Calculated properties

formula & symmetry & functional & result & measured \\
\hline
strontium iron silicide SrFeSi & P-6m2 & r2SCAN & E_f -0.15 eV per atom & - \\
zinc titanium telluride ZnTi2Te4 & Fd-3m & r2SCAN & B_0 55 GPa & - \\
Co-Cu-Ga compound CoCuGa2 & Fm-3m & HSE06 & calculated band-gap energy 0.00 eV & - \\
ScW2Re2C4 & P-3m1 & r2SCAN & crystallographic density D_x 13.95 g/cm3; decomposition energy ΔE_d (compound minus competing phases) 41 meV/atom; cohesive energy of the solid 7.49 eV per atom; DOS at the Fermi level 0.26 per eV per atom & - \\
Cu2SiO6Se & P-1 & r2SCAN+rVV10 & calculated band-gap energy 0.85 eV & - \\
lithium iron(III) pyrophosphate & P1 & r2SCAN+U & average volume per atom 11.5 Å³ per atom & LiFeP2O7 (P21): volume = 11.51 Å³/atom (diffraction) \\
NiInGaO4 & C2/c & r2SCAN+U & average volume per atom 11.4 Å³ per atom & - \\
Nb3O2Br2F9 & P-1 & rev-vdW-DF2 & crystallographic density D_x 3.75 g/cm3; decomposition energy ΔE_d (compound minus competing phases) 29 meV/atom & - \\